Calculated properties

PBEsol predicts that In5GaAlP7 (R3m) (+2.4% biaxial strain in the (0001) plane) has a volume of 24.7 Å³ per atom.
LDA gives CrMn2Pt (Fm-3m, #225) (remark: doubtful) a density of states within about 0.2 eV of the Fermi level of 1.227 states/eV per atom, a mean Fermi velocity of 2.076 10⁵ m/s, a spin polarisation near the Fermi level of -5.29 % and a largest spin moment on one atom of 2.663 μB.
BLYP predicts that CrIr2Te4 (C2/m, #12) has a magnetic moment of 0.56 μB per atom.
r2SCAN gives Mg2Ni2Al (Immm) (+6.75% shear strain between [001] and [100]) a calculated band gap of 0.00 eV.
PBEsol predicts that ordered GeTe0.5S1.5 (C2, #5) (uniaxial strain ∥ [010]: +0.5%) has a median energy of the optical transitions of 4.498 eV, an energy relative to the unstrained cell of -0.005 meV/atom and a uniaxial stress, positive in tension of 0.097 GPa.
TASK gives C9H8ClNO3 (P-1, #2) (under 1.5 GPa pressure) a calculated smallest direct gap of 3.734 eV.
HISS+SOC gives AlSiGe2C3N (Pm, #6) a volume of 11.0 Å³ per atom.
PET-OMat-S (machine-learned potential) predicts that Hf6CoGa2 (P-62m, #189) (under 4 GPa pressure) has a volume of 18.6 Å³ per atom.
rev-vdW-DF2 gives W2Se3Te (P3m1) a volume of 21.7 Å³ per atom.
HLE17 gives Ni4Al3 (I4/mmm, #139) a density of states within about 0.2 eV of the Fermi level of 0.489 states/eV per atom.
r2SCAN predicts that Ta5Cu3 (P4/mmm) has a volume of 15.7 Å³ per atom.
SevenNet-l3i5 (machine-learned potential) predicts that Cd3Mg3TeS3Se2 (Cm, #8) has a formation energy of -0.91 eV per atom.
PET-OMAD-S (machine-learned potential) gives YAu2Zn5 (Immm, #71) (biaxial ε∥ = -0.75%, (001) plane) an energy relative to the unstrained cell of 0.674 meV/atom and a mean in-plane stress, positive in tension of -0.837 GPa.
HSE06+D3(BJ) predicts that NbSe2 (Fmm2, #42) has a calculated band gap of 0.00 eV. In the lab, NbSe2 (P63/mmc) shows a band gap of 0 eV (a metal, no gap).
HSE06 predicts that ordered Si0.5Ge0.5O2 (P2_1, #4) has a formation energy of -2.36 eV per atom.
HSE06 predicts that KBa2BiO5 (Immm) (-1% biaxial strain in the (010) plane) has a volume of 18.4 Å³ per atom.
PBEsol predicts that Nb4W2Si3Ge (Immm, #71) has a formation energy of -0.49 eV per atom.
r2SCAN gives CaMg6Lu (P-6m2) a density of states within about 0.2 eV of the Fermi level of 0.692 states/eV per atom, a shear modulus (Hill average) of 16.29 GPa, a Young's modulus (Hill average) of 42.71 GPa, an elastic constant C11 of 55.44 GPa, an elastic constant C12 of 39.77 GPa and an elastic constant C13 of 16.06 GPa.
r2SCAN gives MnFe4Pt3Co4 (Pmmm, #47) a bulk modulus of 186 GPa.
r2SCAN gives Mo4W5 (C2/m, #12) (biaxial ε∥ = -1%, (001) plane) a volume of 15.7 Å³ per atom.
LDA gives W3Ir (Pm-3n, #223) a volume of 15.0 Å³ per atom.
B3LYP predicts that SrRuFeO6 (P-31c, #163) has a calculated band gap of 1.80 eV.
r2SCAN+SOC predicts that CaLaGaSi (Amm2, #38) (remark: doubtful: it includes the strain energy of another functional's geometry) has a formation energy of -0.70 eV per atom.
r2SCAN gives La2AsPO8 (I-4, #82) (uniaxial strain ∥ [100]: +2%) a volume of 12.9 Å³ per atom.